Computed values

crystal, space group, case, method, remark, result, experiment
Sc2In2AlN5, R3m, "+1.6% biaxial strain in the (0001) plane, other dimensions held", DFT-PBEsol, -, electron effective mass 0.40 m_e, -
La4Y2O9, "C2/m, monoclinic", under biaxial strain of -1.5% in the (100) plane, DFT-r2SCAN, -, lattice constant a 13.89 Å; lattice constant b 3.791 Å; lattice constant c 8.841 Å; density 6.391 g/cm³; mean distance to the nearest neighbour 2.325 Å; shortest distance from La to its first shell of neighbours 2.330 Å, -
Ti3Mo3C5, Cm, -, PET-OMAD-S (machine-learned potential), -, lowest optical phonon at the zone centre (negative if imaginary) 166.5 cm⁻¹, -
Zr4PtZn, "C2/m, monoclinic", under biaxial strain of -1% in the (001) plane, PW91, -, volume 20.0 Å³/atom, -
Pb3Se2Te, "P-3m1, trigonal", under biaxial strain of -0.75% in the (0001) plane, PW91, -, calculated smallest direct gap 0.519 eV, -
MgZnNF, P3m1, -, SevenNet-0 (machine-learned potential), -, formation energy -1.08 eV/atom, -
Ba2SeS, "P4/mmm, tetragonal", -, PW91, -, calculated smallest direct gap 2.040 eV, -
SnSi4C5, P3m1, -3% uniaxial strain along [1-100], DFT-HSE06, -, calculated band gap 1.07 eV, -
SnS2, -, "sheet, +3% biaxial strain in its plane", HSE06@PBE, -, electron affinity 5.18 eV, -
SrAl2ZrO6, "P4/mmm, tetragonal", -, LAK, -, calculated band gap 2.19 eV, -
Mo2CoNiSi8, "P2/m, monoclinic", -, MACE-MPA-0 (machine-learned potential), -, volume 14.1 Å³/atom, -
LiSbSe2, "R-3m, rhombohedral", -, DFT-PBEsol, -, bulk modulus 43 GPa, -
C49 TiSi2, Cmcm, "+1.5% biaxial strain in the (001) plane, other dimensions held", DFT-PBEsol, -, "energy relative to the unstrained cell 5.638 meV/atom; mean in-plane stress, positive in tension 4.433 GPa", -
AlCu, "P-1, triclinic", -, DFT-PBE, -, calculated band gap 0.00 eV, "AlCu (C2/m): band gap 0 eV (metallic, no gap)"
SnGeS2, "Pmn21, orthorhombic", -, DFT-r2SCAN, -, hole mass (harmonic mean over directions) 0.368 m_e, -
rutile-type silicon dioxide, -, pressure: 12 GPa, rigid-ion Morse (force field), -, volume 8.0 Å³/atom, SiO2 (P42/mnm) at ambient pressure: volume 7.77 Å³/atom (diffraction)
GeSiO4, "Cm, monoclinic", -, PET-MAD-S 1.6 (machine-learned potential), -, volume 18.5 Å³/atom, -
BaPtSi, "P213, cubic", -, DFT-PBE, -, volume 25.3 Å³/atom, -
lanthanum scandate, "P3m1, trigonal", -, RPBE, -, calculated band gap 3.47 eV, LaScO3 (Pnma): band gap 6.0 eV (onset of optical conductivity)
Ca2ZrHfO6, "R3m, rhombohedral", -, SCAN, doubtful: it includes the strain energy of another functional's geometry, energy relative to the P4/mmm structure -38.72 meV/atom, -
HZO, "I41/a, tetragonal", -, DFT-PBE, doubtful: it includes the strain energy of another functional's geometry, formation energy -3.48 eV/atom, -
corundum-type gallium(III) oxide, -, -, DFT-HSE06, -, calculated band gap 4.12 eV, "band gap 5.1 eV (α, corundum)"
cubic lutetium dihydride, -, under biaxial strain of +0.75% in the (110) plane, DFT-r2SCAN, -, calculated band gap 0.00 eV, "unstrained LuH2 (cubic fluorite, Fm-3m): band gap 0 eV (metallic, no gap)"
Y3Al2InN6, P31m, -, DFT-PBEsol, -, formation energy -1.19 eV/atom, -